DFT results

gahnite (zinc aluminate) was studied in DFT-HSE06, where its theoretical bandgap energy equals 5.99 eV.
Within rev-vdW-DF2, BaCuSn (Imm2) is found to have an atomic volume of 28.9 Å³ per atom.
Within SCAN, KLi₂LaP₂ (P-3m1) is found to have an atomic volume of 23.1 Å³ per atom.
Within DFT-HSE06, NiAs-type BaO (P63/mmc) (-1% biaxial strain in the (11-20) plane) (remark: without LO-TO splitting) is found to have a highest-frequency Γ mode without LO–TO splitting of 443 1/cm. In experiments on unstrained BaO (Fm-3m), the highest zone-centre phonon is 146 cm⁻¹ (infrared TO mode).
K2AgCuTe2 (P-6m2) was studied in DFT-PBEsol, where its electron band mass equals 0.07 m_e.
Within DFT (LDA), BaIrSnO₆ (P312) (remark: not the ground state; doubtful) is found to have a heat of formation of -1.92 eV atom⁻¹.
Ca₂Na₂SeTeF₂ (P4mm) was studied in DFT (LDA), where its atomic volume equals 19.6 Å³ per atom.
Within r2SCAN+D3(BJ), InGaAl₂O₆ (R3m) is found to have an εs of 12.9.
Within HISS, Sr₂PN (Cm) (remark: doubtful: it relaxed to a cell whose proportions differ from the given one's by over 8%) is found to have a mean density of states in a window of roughly ±0.4 eV centred on EF of 0.278 states/eV per atom and a mixing energy relative to SrN and SrP in the C2/m structure of 117.8 meV atom⁻¹.
MgAuAl₄ (C2/m) was studied in MACE-MPA-0 (machine-learned potential), where its atomic volume equals 17.2 Å³ per atom.
CsRbGeCl₄ (I4mm) (uniaxially strained by +1% along [110]) was studied in DFT (LDA), where its strain energy per atom equals 0.259 meV atom⁻¹ and its longitudinal stress in uniaxial tension (+) or compression (−) equals 0.270 GPa.
Within MGGAC, TiMoC₂ (R3m) is found to have a mean density of states in a window of roughly ±0.2 eV centred on EF of 0.047 states/eV per atom.
Within DFT-HSE06, CdMgSSe (P-4m2) is found to have a theoretical minimum direct band gap of 2.717 eV.
Within HSE06+D3(BJ), HfZrSnTe₆ (P312) is found to have an atomic volume of 28.9 Å³ per atom.
Within HSE12s, In₃NPAs (Cm) is found to have a theoretical bandgap energy of 0.00 eV.
Within DFT-PBEsol, Ti₂Fe (Cmcm) is found to have a lowest zone-center optical phonon frequency (negative if imaginary) of 134.2 1/cm.
Within r2SCAN-L, A15 Ti₃Au is found to have an atomic volume of 16.6 Å³ per atom. In the lab, it shows a volume of 16.54 Å³/atom (diffraction).
ZrMo₂C (P6₃/mmc) was studied in DFT-r2SCAN, where its atomic volume equals 15.0 Å³ per atom.
Within AM05, AuSi (Immm) is found to have a heat of formation of 0.06 eV atom⁻¹.
Ge₂Sn (I4₁/amd) was studied in GFN1-xTB (tight binding), where its atomic volume equals 26.7 Å³ per atom.
YCo₂P₂ (I4/mmm) was studied in DFT-HSE06, where its mean density of states in a window of roughly ±0.2 eV centred on EF equals 0.218 states/eV per atom, its spin polarisation of the electronic states near the Fermi level equals 7.85 % and its maximum site-projected spin moment equals 1.056 Bohr magnetons.
NaGeAs (P3m1) was studied in DFT-PBEsol (remark: without LO-TO splitting), where its highest-frequency Γ mode without LO–TO splitting equals 268 1/cm.
Within DFT-r2SCAN, AgCo₂Al₃ (P4/mmm) is found to have a length of lattice vector a of 2.813 Å, a cell length c of 9.787 Å, a volumetric mass density of 6.575 g/cm³, a mean NN distance of 2.500 Å and a mean interatomic distance between silver and its 14 nearest neighbouring atoms of 2.922 Å.
Within SG4, Sn₄RuP₄ (P1) is found to have an electron band mass of 0.23 m_e.